First-principles data

IrPtO₄ (Cmmm), uniaxial [100] strain of +1%; MACE-MPA-0 (machine-learned potential); atomic volume: 11.3 A^3/atom
CaMg₂Bi₂ (P3̄m1), uniaxial [11̄00] strain of +0.5%; r2SCAN meta-GGA; atomic volume: 30.1 A^3/atom [observed: unstrained CaMg2Bi2 (P-3m1): volume = 29.76 Å³/atom (diffraction)]
PdNi₅Al₆ (C2/m); DFT (PBEsol); atomic volume: 12.2 A^3/atom
D022 titanium trialuminide, under biaxial strain of -1.5% in the (001) plane; DFT (PBEsol); atomic volume: 15.2 A^3/atom